Simulation summary

| Crystal | Space group | System | Functional | Remark | Result | measured |
|---|---|---|---|---|---|---|
| Ga2ScB3N6 | P3m1 | - | PET-OMat-S (machine-learned potential) | without LO-TO splitting | top zone-centre optical mode 1155 1/cm | - |
| InGa2AlAs4 | R3m | - | DFT (PBE) | - | theoretical band-gap energy 0.00 eV | - |
| InS | R3m | - | PBE+D3(BJ) | - | volume per atom 26.2 Å³/atom | InS (Pnnm): volume = 23.29 Å³/atom (diffraction) |
| Ag2Ga2SeS3 | P1 | - | LAK | - | theoretical band-gap energy 1.76 eV | - |
| NiTi | P4/mmm | - | r2SCAN meta-GGA | - | volume per atom 13.2 Å³/atom | NiTi (P21/m): volume = 13.68 Å³/atom (diffraction) |
| Ag2BiSbO6 | R3 | - | MACE-MPA-0 (machine-learned potential) | doubtful: it relaxed to a cell whose proportions differ from the given one's by over 8% | elastic stiffness constant C11 142.7 GPa; elastic stiffness constant C12 77.61 GPa; elastic stiffness constant C13 46.82 GPa; elastic stiffness constant C33 66.13 GPa; elastic stiffness constant C44 -8.93 GPa | - |
| ZrPtS4 | - | isolated sheet, +1% uniaxial strain in its plane, at right angles to a shortest lattice vector | SevenNet-0 (machine-learned potential) | - | lowest zone-center optical phonon frequency (negative if imaginary) 37.23 1/cm | - |
| Ag2MnGeS4 | I-42m | - | PET-OMat-S (machine-learned potential) | not the ground state | lowest zone-center optical phonon frequency (negative if imaginary) -60.95 1/cm | - |
| InLiS | P4/mmm | - | MACE-MPA-0 (machine-learned potential) | - | volume per atom 22.6 Å³/atom | - |
| Pb2TeS | P4/mmm | - | DFT (PBE) | - | elastic stiffness constant C33 111.3 GPa; elastic stiffness constant C44 15.17 GPa; Voigt-Reuss-Hill Poisson ratio ν_VRH 0.254; aggregate compressional wave velocity VP 3.220 km/s; transverse elastic wave velocity in the polycrystal 1.850 km/s; Debye temperature from elastic constants 193.4 K | - |
| TiCr3Al2C2 | P3m1 | +2.25% shear strain between [1-100] and [11-20] | DFT (PBEsol) | - | density of states within about 0.2 eV of the Fermi energy 0.600 states/eV per atom; strain-induced change in total energy 2.513 meV/atom; shear stress 3.119 GPa | - |
| wurtzite magnesium telluride | - | +1.5% biaxial strain in the (0001) plane | PBE+D3(BJ) | - | theoretical band-gap energy 2.42 eV | unstrained MgTe (β, wurtzite, P63mc): band gap = 3.49 eV (direct) |
| Nb2Mo2Se5S | Pm | - | GFN1-xTB (tight binding) | - | theoretical band-gap energy 0.00 eV | - |
| scheelite SrWO4 | I41/a | -4.5% biaxial strain in the (001) plane | WC | - | hole effective mass (harmonic mean over directions) 2.165 m_e | - |
| VHfTaSe6 | P3m1 | - | optB88-vdW | - | net spin moment 0.12 μ_B/atom | - |
| Mn2FeNi | P4mm | +4.5% uniaxial strain along [100], other dimensions held | DFT (PBEsol) | doubtful | mean nearest-neighbour distance 2.449 Å; shortest Fe–neighbor distance in the first coordination shell 2.449 Å; first-shell Fe bond distance (max.) 2.559 Å | - |
| Ta2Fe3Ga | P63/mmc | - | revTPSS | - | net spin moment 0.79 μ_B/atom | - |
| Na6SnWO8 | P2 | - | PET-OMat-S (machine-learned potential) | - | volume per atom 12.8 Å³/atom | - |
| PbCaHfSnO6 | F-43m | - | DFT (PBEsol) | doubtful | electron band mass 0.36 m_e | - |
| HfS3 | P21/m | +1.5% biaxial strain in the (001) plane | LDA (VWN) | - | theoretical band-gap energy 1.02 eV | unstrained HfS3 (ZrSe3 type, P21/m): optical gap = 2.8 eV (optical absorption) |
| Ti2TaVSi4 | Pmmm | - | r2SCAN meta-GGA | - | first-shell Ta bond distance (max.) 2.912 Å | - |
| tantalum (Ta) | Im-3m | - | DFT (PBEsol) | - | bulk modulus B0 209 GPa | bulk modulus = 200 GPa (300 K) |
| AlP3N4 | Imm2 | - | r2SCAN meta-GGA | - | density of states within about 0.2 eV of the Fermi energy 0.218 states/eV per atom | - |
| GaTe | - | sheet | rSCAN | - | electron affinity 3.78 eV | - |